Calculated properties

crystal	symmetry	method	mean atomic volume [Å³/atom]	measured
L12 PtFe3	Pm-3m	PET-OMat-S (machine-learned potential)	13.1	volume = 12.97 Å³/atom (diffraction)